Computed values

Formula & Space group & Method & Remark & Result & measured \\
\hline
BaSe & P63/mmc & DFT-HSE06 & - & calculated E_g^dir 3.06 eV; density 4.88 g/cm³; ΔE vs. competing phases 96 meV atom⁻¹ & BaSe (B1, Fm-3m): density 5.02 g/cm³; BaSe (NaCl type, Fm-3m): smallest direct gap 3.66 eV (single crystal, 2 K, direct gap at X point) \\
LaAsO4 & I41/amd & DFT-HSE06 & - & calculated E_g^dir 6.13 eV & - \\
Y2Bi12RuO21(TeO3) & #146 & DFT-HSE06 & - & calculated E_g^dir 1.93 eV; calculated SOC-corrected band gap 1.59 eV & - \\
Sr2LaTaO6 & #7 & DFT-HSE06 & - & calculated E_g^dir 5.97 eV & - \\
ScInS2 & #194 & DFT-HSE06 & - & calculated E_g^dir 2.21 eV; calculated SOC-corrected band gap 0.91 eV; density 4.11 g/cm³; ΔE vs. competing phases 50 meV atom⁻¹ & - \\
lithium bismuthate & #12 & DFT-HSE06 & - & calculated E_g^dir 2.85 eV; density 6.83 g/cm³ & LiBiO3 (Pccn): band gap 1.63 eV \\
BiV3O9 & #20 & DFT-HSE06 & - & calculated E_g^dir 4.01 eV; calculated SOC-corrected band gap 3.76 eV & - \\
ordered In0.5Al0.5Te & #140 & DFT-HSE06 & - & calculated E_g^dir 0.38 eV; calculated SOC-corrected band gap 0.27 eV & - \\
MgPa2O6 & #162 & DFT-HSE06 & - & calculated E_g^dir 5.11 eV; calculated SOC-corrected band gap 4.65 eV; density 7.52 g/cm³; ΔE vs. competing phases 243 meV atom⁻¹ & - \\
SrPb2NdGaTi3O12 & #1 & DFT-HSE06 & 4f levels left out & calculated E_g^dir 3.86 eV; calculated SOC-corrected band gap 3.80 eV & - \\
Rb3W2O8 & #2 & DFT-HSE06 & - & calculated E_g^dir 4.81 eV & - \\
K2Sr2Mg5Ti2Sb6TeO30 & #143 & DFT-HSE06 & - & calculated E_g^dir 4.72 eV & - \\
Li3InSiSe5 & #33 & DFT-HSE06 & - & calculated E_g^dir 3.08 eV; calculated SOC-corrected band gap 2.99 eV & - \\
GeSb4Se7 & #12 & vdW-DF-cx & - & calculated E_g^dir 0.37 eV & - \\
NaSr4SiS4 & P-421m & DFT-HSE06 & - & calculated E_g^dir 1.17 eV; calculated SOC-corrected band gap 0.78 eV & - \\
ordered HfTe0.5S1.5 & #12 & DFT-HSE06 & - & calculated E_g^dir 0.65 eV; calculated SOC-corrected band gap 0.47 eV & - \\
Cs2Rb2Ge4Ta2O15 & #5 & DFT-HSE06 & - & calculated E_g^dir 5.08 eV & - \\
rutile-type zirconium oxide & - & DFT-HSE06 & - & calculated E_g^dir 5.24 eV & ZrO2 (monoclinic, P21/c): smallest direct gap 5.3 eV (electron energy loss spectroscopy) \\
LaAlN2 & #129 & DFT-HSE06 & - & calculated E_g^dir 1.43 eV & - \\
MgThN2 & #166 & DFT-HSE06 & - & calculated E_g^dir 3.15 eV; calculated SOC-corrected band gap 2.25 eV & - \\
RbBiSiO5 & Pna21 & DFT-HSE06 & - & calculated E_g^dir 2.65 eV & - \\
Tl2AgAlF6 & #225 & DFT-HSE06 & - & calculated E_g^dir 5.02 eV; calculated SOC-corrected band gap 4.80 eV; density 6.87 g/cm³; ΔE vs. competing phases -17 meV atom⁻¹ & - \\
MgZr4Pt4Au2Pb4Sn & #82 & DFT-HSE06 & - & calculated E_g^dir 0.55 eV & - \\
MgZn3TeS3 & #156 & DFT-HSE06 & - & calculated E_g^dir 1.33 eV; calculated SOC-corrected band gap 1.01 eV & - \\